DFT (LDA) run on TaIr3 (R-3m), (0001) face, 17.8-Å-thick slab finished: density of states N(E) averaged over approximately E_F ± 0.2 eV = 0.579 states/eV per atom
DFT (PBEsol) run on LaCoC2 (Amm2), (010) surface, 11.3 Å film finished: theoretical band gap = 0.0 eV
DFT (PBEsol) run on BaAuNiSn2, slab model of the (100) surface, ≈9-Å-thick layer with the outermost Sn substituted by Ge, indices in the ordered crystal's lattice basis finished: density of states N(E) averaged over approximately E_F ± 0.2 eV = 0.669 states/eV per atom
DFT (PBEsol) run on RuRh2NiAl4 (Amm2) finished: density of states N(E) averaged over approximately E_F ± 0.4 eV = 0.310 states/eV per atom
DFT (r2SCAN) run on Zr5Pb3Sn (P63/mcm) finished: density of states N(E) averaged over approximately E_F ± 0.4 eV = 0.571 states/eV per atom
DFT (PBEsol) run on LaHfRh2 (P4/mmm), neutral La-on-Hf antisite, 32-atom cell finished: density of states N(E) averaged over approximately E_F ± 0.4 eV = 0.768 states/eV per atom
PET-OMat-S+D3(BJ) (machine-learned potential) run on W2Mo3S9Se (Cm) finished: min. optical phonon freq. at Γ (imag. as negative) = 57.53 cm^-1
DFT (PBEsol) run on Li2CoGeS4 (Pc), Te_S center (site 1 of 4), 1 out of 16 finished: substitution energy = 1.1 eV
DFT (r2SCAN) run on NbNi4 (Imma), (100) face, 7.6-Å-thick slab finished: E_vac − E_F = 4.7 eV
DSH run on Pb2Bi2S3Po2 (P-3m1), He_i⁰ center, calculated in a cell of 36 atoms finished: theoretical maximum bandgap in the neighbourhood of the Fermi energy = 0.603 eV, theoretical energy gap between occupied and unoccupied states = 0.603 eV
hybrid DFT (HSE06) run on Ti3NbC2N2 (Pm), W_Nb center (next to 4 C and 2 N), 1 out of 4 finished: density of states N(E) averaged over approximately E_F ± 0.4 eV = 0.276 states/eV per atom
hybrid DFT (HSE06) run on 2H-YCuO2, Si_Cu center, 1 out of 8 finished: theoretical maximum bandgap in the neighbourhood of the Fermi energy = 0.877 eV, theoretical energy gap between occupied and unoccupied states = 0.877 eV, total magnetic moment per cell = 1 μ_B, largest local spin magnetic moment μ_spin = 0.080 μ_B [expt.: undoped YCuO2 (phase not stated): optical gap 3.5 eV]
optPBE-vdW run on Ba3MnN3 (P63/m), (0001) face, 13.6-Å-thick slab finished: density of states N(E) averaged over approximately E_F ± 0.2 eV = 0.507 states/eV per atom, spin polarisation near the Fermi level = 69.47 %, largest local spin magnetic moment μ_spin = 1.020 μ_B
HSE12s run on Cs2SnCl2I2 (I4/mmm), (100) face, 13.8-Å-thick slab finished: theoretical band gap = 2.4 eV [expt.: bulk Cs2SnCl2I2 (I4/mmm): optical gap 2.62 eV]
GW (G0W0@r2SCAN) run on C2N2H5Cl (Cmc21), 2D sheet, 3-layer (remark: doubtful: the result may have an error that comes from the set-up or the analysis) finished: theoretical band gap = 8.1 eV
DFT (r2SCAN) run on Cu6InO8Cl (Fm-3m), B_i⁰ center, 32 atoms per supercell, pure elements as reference finished: formation enthalpy = -2.8 eV
HSE03 run on TaWN2 (P3m1), (11-20) face, 7.5-Å-thick slab finished: ionization energy = 3.8 eV
DFT (r2SCAN) run on NiB (C2/c), neutral B-on-Ni antisite, 32-atom cell, B-rich finished: formation enthalpy = 1.6 eV
DFT (r2SCAN) run on Ca8Mg2Rh, slab model of the (001) surface, ≈13-Å-thick layer with the outermost Ca substituted by Li, indices in the ordered crystal's lattice basis finished: density of states N(E) averaged over approximately E_F ± 0.2 eV = 0.802 states/eV per atom
r2SCAN+rVV10 run on TaNiAl2 (P4/mmm), (110) face, 4.0-Å-thick slab finished: density of states N(E) averaged over approximately E_F ± 0.2 eV = 0.406 states/eV per atom
DFT (r2SCAN) run on RbMgCl3 (Pm-3m), Sb substituting for Mg, 1 in 7 finished: total magnetic moment per cell = 1 μ_B, largest local spin magnetic moment μ_spin = 0.456 μ_B
hybrid DFT (HSE06) run on Zn6S4SeTe (Cm), neutral S vacancy (site 3 of 4), 36-atom cell finished: theoretical maximum bandgap in the neighbourhood of the Fermi energy = 1.902 eV, theoretical energy gap between occupied and unoccupied states = 1.902 eV
r2SCAN+SOC run on Ti5Sn3 (P63/mcm), As_Sn center, 1 out of 12 finished: density of states N(E) averaged over approximately E_F ± 0.4 eV = 0.822 states/eV per atom
DFT (PBEsol) run on Sc4AsTe3 (Cmmm) finished: density of states N(E) averaged over approximately E_F ± 0.4 eV = 0.553 states/eV per atom